{"compound": "Al4V2O9", "space_group": "P-3c1", "method": "HSE06, on the structure from r2SCAN+U, of the electrons alone, at long wavelengths", "refractive index in HSE06": 1.933, "birefringence in HSE06": 0.047}
{"compound": "Mg2ZnSe2S", "space_group": "Cc", "method": "DD-RSH-CAM with spin-orbit coupling", "calculated band gap [eV]": 4.17}
{"compound": "Ba3Ag3Zn", "space_group": "C2/m", "method": "r²SCAN", "plasma energy in r2SCAN [eV]": 2.36, "resistivity at 300 K of a square wire 8 nm wide in r2SCAN [μΩ cm]": 88.3, "phonon-limited resistivity at 77 K by Ziman's formula in r2SCAN [μΩ cm]": 16.36, "Drude lifetime of the electrons at 300 K [fs]": 12.2, "rise of the phonon-limited resistivity with temperature at 300 K in r2SCAN [% per K]": 0.340, "ratio of the highest to the lowest resistivity by direction in r2SCAN": 1.88}
{"compound": "Sr3Cu2O5", "space_group": "Immm", "method": "r2SCAN+U", "density [g/cm³]": 5.58, "energy above competing phases [meV/atom]": 4}
{"compound": "HoAu3Al7", "space_group": "R-3c", "method": "r2SCAN+rVV10", "remark": "4f moments left out", "magnetic moment [μB/atom]": 0.00}
{"compound": "monoclinic Ga2O3", "lab value": "density 5.88 g/cm³ (beta), cohesive energy 4.94 eV per atom (heats of formation)", "method": "r2SCAN+rVV10", "density [g/cm³]": 5.98, "cohesive energy [eV/atom]": 5.07}
{"compound": "RbLaO2", "space_group": "R-3m", "method": "r2SCANh", "calculated least direct gap [eV]": 4.65, "calculated band gap with spin-orbit coupling [eV]": 4.56, "density [g/cm³]": 5.41, "energy above competing phases [meV/atom]": -103}
{"compound": "NiRhGe", "space_group": "Pnma", "system": "(0 1 3) surface, no spin", "method": "r2SCAN+rVV10", "surface energy [J/m2]": 2.15}
{"compound": "MgMnTe2", "space_group": "I-42d", "system": "temperature: 300", "method": "Boltzmann equation in r2SCAN", "mean width of the phonons, as a share of their frequency, at 300 K by the Boltzmann equation in r2SCAN [%]": 0.99, "share of the lattice thermal conductivity that is tunnelling between modes at 300 K by the Boltzmann equation in r2SCAN [%]": 1.58}
{"compound": "Ga4Sb3P", "space_group": "P-43m", "system": "temperature: 300, mass of: P, mass: 121.8", "method": "Boltzmann equation in r2SCAN+rVV10, with P's mass set to 121.8", "share of the lattice thermal conductivity that is tunnelling between modes at 300 K by the Boltzmann equation in r2SCAN, with one element's mass changed [%]": 0.67, "share of the heat-carrying phonons' scattering that is by four-phonon collisions at 300 K by the Boltzmann equation in r2SCAN, with one element's mass changed [%]": 15.4, "free path beyond which half of the heat is carried at 300 K by the Boltzmann equation in r2SCAN, with one element's mass changed [nm]": 355.1, "lattice thermal conductivity along a at 300 K by the Boltzmann equation in r2SCAN, with one element's mass changed [W/(m K)]": 27.59, "lattice thermal conductivity along b at 300 K by the Boltzmann equation in r2SCAN, with one element's mass changed [W/(m K)]": 27.59, "lattice thermal conductivity along c at 300 K by the Boltzmann equation in r2SCAN, with one element's mass changed [W/(m K)]": 27.59}
{"compound": "ScInTe3", "space_group": "Cmc21", "method": "r2SCAN, of the electrons alone, at long wavelengths", "birefringence": 0.616, "refractive index": 3.106}
{"compound": "NdW6Te8", "space_group": "R-3", "method": "r2SCAN+rVV10", "volume [Å³/atom]": 25.0}
{"compound": "AgAlO2", "space_group": "P63/mmc", "method": "r²SCAN", "formation energy [eV/atom]": -2.17}
{"compound": "CaTe3O8", "space_group": "P42/m", "method": "r²SCAN", "calculated least direct gap [eV]": 3.06}
{"compound": "CuPt2S4", "space_group": "P2/m", "system": "temperature: 300, mass of: Cu, mass: 200.0", "method": "Boltzmann equation in r2SCAN, with Cu's mass set to 200", "mean lattice thermal conductivity at 300 K by the Boltzmann equation in r2SCAN, with one element's mass changed [W/(m K)]": 4.94, "lattice thermal conductivity in its best direction at 300 K by the Boltzmann equation in r2SCAN, with one element's mass changed [W/(m K)]": 5.85, "lattice thermal conductivity in its worst direction at 300 K by the Boltzmann equation in r2SCAN, with one element's mass changed [W/(m K)]": 4.20, "ratio of the best direction's lattice thermal conductivity to the worst's at 300 K by the Boltzmann equation in r2SCAN, with one element's mass changed": 1.39, "mean lattice thermal conductivity with one isotope of each element at 300 K by the Boltzmann equation in r2SCAN, with one element's mass changed [W/(m K)]": 5.00, "mean width of the phonons, as a share of their frequency, at 300 K by the Boltzmann equation in r2SCAN, with one element's mass changed [%]": 1.35}
{"compound": "Zn2Al2S5", "space_group": "P21", "method": "r²SCAN", "density [g/cm³]": 3.06, "energy above competing phases [meV/atom]": 15, "cohesive energy [eV/atom]": 3.91}
{"compound": "β-HgCrO4", "method": "DD-RSH-CAM with spin-orbit coupling", "calculated excess of the least direct gap over the band gap by DD-RSH-CAM [eV]": 0.00}
{"compound": "Be2Ge2As3P", "space_group": "C2", "system": "(1 1 -1) surface", "method": "r2SCAN+rVV10", "surface energy [J/m2]": 1.11}
{"compound": "Gd4SiS3", "space_group": "I4/mmm", "method": "r²SCAN", "density [g/cm³]": 6.83, "energy above competing phases [meV/atom]": -17, "cohesive energy [eV/atom]": 5.66, "states at Fermi level [per eV per atom]": 0.37}
{"compound": "InGaAsP", "space_group": "R3m", "method": "HSE06", "calculated band gap [eV]": 0.65}
{"compound": "Hf2V2C3", "space_group": "C2/m", "system": "(31-1) surface", "method": "r²SCAN", "surface energy [J/m2]": 2.12}
{"compound": "Rb2Zn5Sb4", "space_group": "Cmcm", "method": "r2SCAN+rVV10", "density [g/cm³]": 5.68, "energy above competing phases [meV/atom]": -2, "cohesive energy [eV/atom]": 2.24, "states at Fermi level [per eV per atom]": 0.02}
{"compound": "FeIrO4", "space_group": "I41md", "system": "temperature: 300", "method": "HSE06", "share of the heat-carrying phonons' scattering that is by four-phonon collisions at 300 K by the Boltzmann equation in HSE06 [%]": 3.6, "free path beyond which half of the heat is carried at 300 K by the Boltzmann equation in HSE06 [nm]": 69.0}
{"compound": "Y2Sc2Tl2O", "space_group": "I4/mmm", "method": "Boltzmann equation in the hybrid HSE06", "share of the lattice thermal conductivity that is tunnelling between modes at 300 K by the Boltzmann equation in HSE06 [%]": 1.40, "mean width of the phonons, as a share of their frequency, at 300 K by the Boltzmann equation in HSE06 [%]": 1.35}
{"compound": "U2Ir3Ga", "space_group": "P63/mmc", "method": "r2SCAN, with independent particles", "film's extinction coefficient k at 248 nm": 2.58, "film's refractive index n at 248 nm": 1.98}
{"compound": "Th2Zn2Te", "space_group": "R-3m", "system": "start: PBEsol", "method": "G0W0@PBEsol", "lifetime of electrons at 2 eV by G0W0 from PBEsol [fs]": 6.7, "inelastic mean free path of electrons at 2 eV by G0W0 from PBEsol [nm]": 0.5, "lifetime of holes at 2 eV by G0W0 from PBEsol [fs]": 2.2, "inelastic mean free path of holes at 2 eV by G0W0 from PBEsol [nm]": 1.07, "inelastic mean free path of electrons at 5 eV by G0W0 from PBEsol [nm]": 0.3}
{"compound": "ordered CdTe0.25Se0.75", "space_group": "P-43m", "method": "r2SCAN+rVV10", "calculated least direct gap [eV]": 0.91}
{"compound": "Cr3SiB4", "space_group": "Pmmm", "method": "r²SCAN", "shear modulus [GPa]": 173, "Young's modulus [GPa]": 429}
{"compound": "NdNiGe2", "space_group": "Cmcm", "system": "(0 0 1) surface, no spin", "method": "r²SCAN", "surface energy [J/m2]": 1.12}
{"compound": "BiNi2BP2O10", "space_group": "P21/m", "lab value": "volume 10.81 Å³/atom (293 K, diffraction)", "method": "r2SCAN+U", "volume [Å³/atom]": 10.8}
{"compound": "Sr2Zn3(PO4)2(TeO3)2", "space_group": "P21/c", "system": "(0 0 1) surface", "method": "r²SCAN", "surface energy [J/m2]": 0.81}
{"compound": "stannite-type Cu2HgGeS4", "method": "AMSET without the carriers' screening of phonons (r2SCAN's bands fitted to HSE06's, with spin-orbit coupling)", "share of polar phonons in the pure crystal's scattering of electrons at 600 K [%]": 94, "ratio of the best axis's peak power factor with electrons at 600 K by AMSET to the worst axis's at that doping": 1.2, "peak power factor with electrons at 600 K by AMSET along the best axis [μW/(cm K²)]": 6.1, "conductivity with 10¹⁹ electrons per cm³ at 600 K by AMSET [S/cm]": 188, "mobility with 10¹⁹ electrons per cm³ at 600 K by AMSET [cm²/(V s)]": 117}